1. cesium lithium sulfate (CsLiSO4) [F-43m], using the CsLiSeO4 cell parameters: v2-sregTM calculated E_gap 4.9 eV
2. TiAg [Pmma], ε_biax = +2.4% in the (010) plane, all other strains zero: LDA density of states within about 0.2 eV of the Fermi energy 1.495 states/eV per atom, Fermi-surface average of v_F 2.423 10⁵ m/s, spin polarisation near the Fermi level -10.55 %, maximum spin magnetic moment on a single atom 0.379 μ_B
3. zinc-blende InP [F-43m]: LDA average volume per atom 25 Å³/atom [lab value: volume 25.03 Å³/atom (diffraction)]
4. ZnGaSnBi3 [C2]: AM05 average volume per atom 35 Å³/atom
5. SnGe3Se8 [C2]: GGA-PBEsol polycrystalline shear wave velocity 1.428 km s⁻¹, θ_D from the mean sound velocity 155.8 K, reciprocal of the direction-averaged inverse hole effective mass 0.387 m0
6. CdCN2 [R-3m], +1.5% uniaxial strain along [1-100]: PET-OMat-S (machine-learned potential) average volume per atom 14 Å³/atom [lab value: unstrained CdCN2 (R-3m): volume 13.10 Å³/atom (diffraction)]
7. Mg2Hg3Se3Te2 [R3m]: r²SCAN lattice parameter along the a axis 4.445 Å, lattice parameter c 53.86 Å, density ρ 6.175 g cm⁻³, mean nearest-neighbour distance 2.668 Å, distance from selenium to the closest atom in its first coordination shell 2.571 Å, largest Se–ligand distance in the first coordination shell 2.706 Å
8. RhGa2In [I-4m2]: HISS density of states within about 0.2 eV of the Fermi energy 0.471 states/eV per atom, Fermi-surface average of v_F 6.179 10⁵ m/s
9. MgMoPd6 [P4/mmm]: GGA-PBEsol average volume per atom 15 Å³/atom
10. Pd4Se3S5 [P3m1]: r2SCAN+D3(BJ) average volume per atom 18 Å³/atom
11. CaZnGa [P63/mmc]: PET-OMAD-S (machine-learned potential) (remark: without LO-TO splitting) highest phonon wavenumber at q = 0 (without LO–TO splitting) 211 cm⁻¹
12. dimolybdenum nitride (Mo2N) [P-31m], using the Ta2N cell parameters: HSE (remark: without LO-TO splitting) highest phonon wavenumber at q = 0 (without LO–TO splitting) 520 cm⁻¹
13. hexagonal boron nitride: GW (G₀W₀@HSE06) calculated minimum vertical band gap 6.953 eV [lab value: BN (hexagonal (layered), P63/mmc): smallest direct gap 6.42 eV (film, 300 K, photocurrent excitation spectroscopy)]
14. LaInTe2 [R3m], uniaxially strained by -2% along [11-20]: PET-MAD-S 1.6 (machine-learned potential) average volume per atom 38 Å³/atom
15. NS2O [P-1], at p = 4 GPa: DD-r2SCANH calculated E_gap 3.1 eV
16. Mg3HgSSe3 [Amm2]: LAK conduction-band effective mass 0.19 m0
17. MgYIr2Ga2 [P-3m1]: SevenNet-0 (machine-learned potential) ΔH_f -0.6 eV/atom
18. Ca3Ga3Ge2SbO14 [P321]: MACE-MPA-0 (machine-learned potential) C44 24.93 GPa, polycrystalline Poisson's ratio ν (Hill average) 0.352, longitudinal wave speed c_L in a polycrystal 5.479 km s⁻¹, polycrystalline shear wave velocity 2.620 km s⁻¹, θ_D from the mean sound velocity 371.6 K
19. InGaSe2 [R3m]: r²SCAN (remark: without LO-TO splitting) highest phonon wavenumber at q = 0 (without LO–TO splitting) 207 cm⁻¹
20. Ir4Pd2InGa5 [I4/mmm]: AM05 (remark: doubtful: it includes the strain energy of another functional's geometry) mixing energy relative to Ir2PdGa3 and Ir2PdIn3 in the P4/mmm structure 30.61 meV per atom
21. diniobium nitride (Nb2N) [P63/mmc]: HSE12s+SOC average volume per atom 13 Å³/atom
22. Mg4Al [I4/m]: r²SCAN average volume per atom 21 Å³/atom
23. Sc2SeP [P63/mmc]: r2SCAN+rVV10 average volume per atom 20 Å³/atom
24. Zr4AuIn [P2/m]: r²SCAN density of states within about 0.4 eV of the Fermi energy 0.868 states/eV per atom, highest Γ-point phonon frequency of the simulation cell 216.3 cm⁻¹